{"formula": "Zn7S4Te3", "sg": "R3m", "case": "substitutional Se impurity at the Te site (site 1 of 3), site fraction 1/9", "xc": "DFT (r2SCAN)", "lattice parameter a [Å]": 4.022, "c-axis lattice parameter [Å]": 68.92, "average nearest-neighbor distance at the 4-coordinate dopant site [Å]": 2.435, "ΔV/V (per-atom volumes) [%]": -1.204}
{"formula": "SrNbIr", "sg": "P4/nmm", "case": "substitutional Zr impurity at the Nb site, site fraction 1/8", "xc": "DFT (r2SCAN)", "lattice parameter a [Å]": 4.576, "c-axis lattice parameter [Å]": 7.335, "average nearest-neighbor distance at the 4-coordinate dopant site [Å]": 2.650, "ΔV/V (per-atom volumes) [%]": 0.510}
{"formula": "Y3Pd2Ga", "sg": "P4/mmm", "case": "Ti substituting for Y (8-fold site), 1 in 12", "xc": "DFT (r2SCAN)", "lattice parameter a [Å]": 3.491, "c-axis lattice parameter [Å]": 10.56, "average nearest-neighbor distance at the 8-coordinate dopant site [Å]": 2.781, "ΔV/V (per-atom volumes) [%]": -2.147}
{"formula": "Ni2PtF8", "case": "(001) film, about 8 Å thick (on the ordered crystal's own axes)", "xc": "DFT (PBEsol)", "remark": "not the ground state", "lattice parameter a [Å]": 6.652, "cell length b [Å]": 9.253, "mean nearest-neighbour distance [Å]": 1.947, "vertical height h between the lowest and highest atoms [Å]": 6.746}
{"formula": "MgCuVO4", "sg": "Cmcm", "xc": "DFT (PBEsol)", "lattice parameter a [Å]": 5.709, "cell length b [Å]": 8.604, "c-axis lattice parameter [Å]": 6.206, "experimental value": "a = 5.693, b = 8.706, c = 6.279 Å (single crystal, single-crystal X-ray diffraction, on the paper's own axes)"}
{"formula": "InGa5BAs7", "sg": "R3m", "xc": "DFT (r2SCAN)", "lattice parameter a [Å]": 3.970, "c-axis lattice parameter [Å]": 68.53}
{"formula": "Mg2Zn5S6Se", "sg": "R3m", "case": "substitutional Cu impurity at the Zn site (site 5 of 5), site fraction 1/15", "xc": "DFT (r2SCAN)", "lattice parameter a [Å]": 3.883, "c-axis lattice parameter [Å]": 66.93, "average nearest-neighbor distance at the 4-coordinate dopant site [Å]": 2.321, "ΔV/V (per-atom volumes) [%]": -0.427}
{"formula": "Na2CoSnO4", "sg": "P2/m", "case": "substitutional Pb impurity at the Sn site, site fraction 1/4", "xc": "DFT (r2SCAN)", "lattice parameter a [Å]": 5.476, "cell length b [Å]": 3.144, "c-axis lattice parameter [Å]": 5.668, "average nearest-neighbor distance at the 6-coordinate dopant site [Å]": 2.200, "ΔV/V (per-atom volumes) [%]": 1.469}
{"formula": "RuCo2Ni3Al6", "sg": "P2/m", "case": "substitutional In impurity at the Al site (site 2 of 3), with 16.7% indium", "xc": "DFT (PBEsol)", "lattice parameter a [Å]": 6.411, "cell length b [Å]": 2.970, "c-axis lattice parameter [Å]": 8.212, "average nearest-neighbor distance at the 14-coordinate dopant site [Å]": 2.767, "ΔV/V (per-atom volumes) [%]": 4.854}
{"formula": "LaCrFeP2", "sg": "I-4m2", "case": "V substituting for Cr, 1 in 5", "xc": "DFT (PBEsol)", "lattice parameter a [Å]": 3.776, "c-axis lattice parameter [Å]": 11.30, "average nearest-neighbor distance at the 4-coordinate dopant site [Å]": 2.286, "ΔV/V (per-atom volumes) [%]": 0.515}
{"formula": "TbCuAs2", "sg": "P4/nmm", "xc": "DFT (PBEsol)", "lattice parameter a [Å]": 3.881, "c-axis lattice parameter [Å]": 9.517, "experimental value": "a = 3.901, c = 9.901 Å (293 K, diffraction)"}
{"formula": "CoPt2Pd", "sg": "P4/mmm", "case": "substitutional Mn impurity at the Pd site, site fraction 1/8", "xc": "DFT (r2SCAN)", "lattice parameter a [Å]": 2.722, "c-axis lattice parameter [Å]": 7.673, "average nearest-neighbor distance at the 12-coordinate dopant site [Å]": 2.771, "ΔV/V (per-atom volumes) [%]": -0.008}
{"formula": "BaAg7Zn5", "sg": "Cm", "xc": "DFT (PBEsol)", "lattice parameter a [Å]": 10.72, "cell length b [Å]": 9.384, "c-axis lattice parameter [Å]": 5.170}
{"formula": "MgCu3Zn9", "sg": "P-1", "xc": "DFT (r2SCAN)", "lattice parameter a [Å]": 4.986, "cell length b [Å]": 6.477, "c-axis lattice parameter [Å]": 6.584}
{"formula": "lanthanum titanium trioxide", "sg": "R-3c", "xc": "DFT (r2SCAN)", "lattice parameter a [Å]": 5.606, "c-axis lattice parameter [Å]": 13.49}
{"formula": "In7GaP6As2", "sg": "Pm", "xc": "DFT (r2SCAN)", "lattice parameter a [Å]": 7.229, "cell length b [Å]": 4.173, "c-axis lattice parameter [Å]": 13.83}